Computed values

1. Al2Zr2HfN5 (space group R-3m): PBEsol near-Fermi-level density of states (DOS, window half-width ≈ 0.2 eV) 0.230 states/eV per atom
2. Zr2Ta2C3Si (space group R3m): PET-OMAD-S (machine-learned potential) (remark: without LO-TO splitting) highest optical phonon frequency at Γ 651 cm⁻¹
3. ScYN2 (space group C2/m): PET-MAD-S 1.6 (machine-learned potential) formation energy -2.0 eV per atom
4. rocksalt titanium(IV) carbide (space group Fm-3m): PBE+SOC B0 252 GPa [lab value: bulk modulus 240 GPa]
5. SnGeBi2Te5 (space group P1), P1 chemical order, 56% hetero-pairs: HSE06 (remark: doubtful: it includes the strain energy of another functional's geometry) energy per atom referenced to the Cm atomic arrangement -1.068 meV/atom
6. ordered Sn0.5Ge0.25Si0.25 (space group P-4m2), at a pressure of 4.5 GPa: PET-MAD-S 1.6 (machine-learned potential) V/N 26 A^3/atom
7. GaAuS2 (space group P3m1): PBE near-Fermi-level density of states (DOS, window half-width ≈ 0.2 eV) 0.158 states/eV per atom, average vF 2.196 10⁵ m/s
8. Ga2InBAs4 (space group Pm): PBEsol formation energy 0.0 eV per atom
9. ordered In0.5Ga0.5Se, isolated sheet, under an in-plane biaxial strain of +1.2%: HSE06@PBE calculated smallest direct gap 2.274 eV
10. hcp aluminium: PBEsol near-Fermi-level density of states (DOS, window half-width ≈ 0.2 eV) 0.427 states/eV per atom, average vF 14.66 10⁵ m/s
11. ordered In0.75Ga0.25S (space group P3m1): PBE+D3(BJ) calculated Eg 0.8 eV
12. AlBN2 (space group Pmmn), at a pressure of 2 GPa: PBE0@PBE calculated smallest direct gap 5.763 eV